Calculated properties

orthorhombic Ta$_{2}$NbN$_{3}$ (Pmc2$_{1}$) by PBE => lattice constant a 2.922 Å, lattice constant b 9.063 Å, lattice constant c 5.235 Å, density 11.90 g/cm³, mean distance to the nearest neighbour 2.087 Å
hexagonal silica (P6$_{2}$22), biaxially strained by +1% in the (0001) plane by PBEsol => mean electron effective mass 0.52 electron masses [observed: SiO2 (amorphous): electron mass 0.5 m_e (film, tunnelling effective mass, thermally grown thin oxide, Fowler-Nordheim tunnelling)]
orthorhombic LiTa$_{3}$O$_{8}$ (Pmmn) by SevenNet-l3i5 (machine-learned potential) => volume 13.8 Å³ per atom [observed: LiTa3O8 (C2/c): volume 11.41 Å³/atom (diffraction)]
monoclinic Sc$_{5}$InN$_{6}$ (C2/m) by PET-OMAD-S (machine-learned potential) (remark: without LO-TO splitting) => highest zone-center phonon frequency 639 cm⁻¹